Formula; Space group; System; Functional; Remark; Result; observed
LaAuRuO₄; #26; -; r2SCAN+U; -; volume 13.8 Å³ per atom; -
Hf₂TaC; #12; spin-paired calculation; r²SCAN; -; formation energy -0.53 eV per atom; -
TiIr2O6; C2/m; -; r²SCAN; -; formation energy -1.56 eV per atom; -
V₄O₅; #87; -; HSE; -; calculated band gap 1.69 eV; -
cyclododecasulfur (sulfur); -; -; HSE06+D3; -; "calculated least direct gap 3.29 eV; density 2.14 g/cm³; energy above competing phases 12 meV/atom"; density = 2.04 g/cm³ (cyclododecasulfur (S12), orthorhombic, single crystal)
FeScTaO₅; #14; -; r2SCAN+U; -; "largest atomic moment 3.40 μB; magnetisation 0.00 T; lead of parallel spins over the best other order -11 meV per magnetic atom"; -
InBH₄; #63; -; r²SCAN; -; net magnetic moment 0.00 μB per atom; -
WCu; Fd-3m; -; r²SCAN; -; "density 14.40 g/cm³; energy above competing phases 556 meV/atom; cohesive energy 5.37 eV/atom; states at Fermi level 0.73 per eV per atom"; -
NdAlBi₂; #6; -; r2SCAN+rVV10; 4f moments left out; net magnetic moment 0.00 μB per atom; -
Ti₃O₅ (trititanium pentoxide); #36; -; r2SCAN+U; -; calculated least direct gap 0.83 eV; Ti3O5 (C2/m): band gap = 0.3 eV (single crystal, 295 K, onset of optical conductivity from polarized reflectivity)
TaCoB; #189; -; r²SCAN; -; volume 10.9 Å³ per atom; -
Sr₂InAlO₅; #14; -; r²SCAN; -; formation energy -2.82 eV per atom; -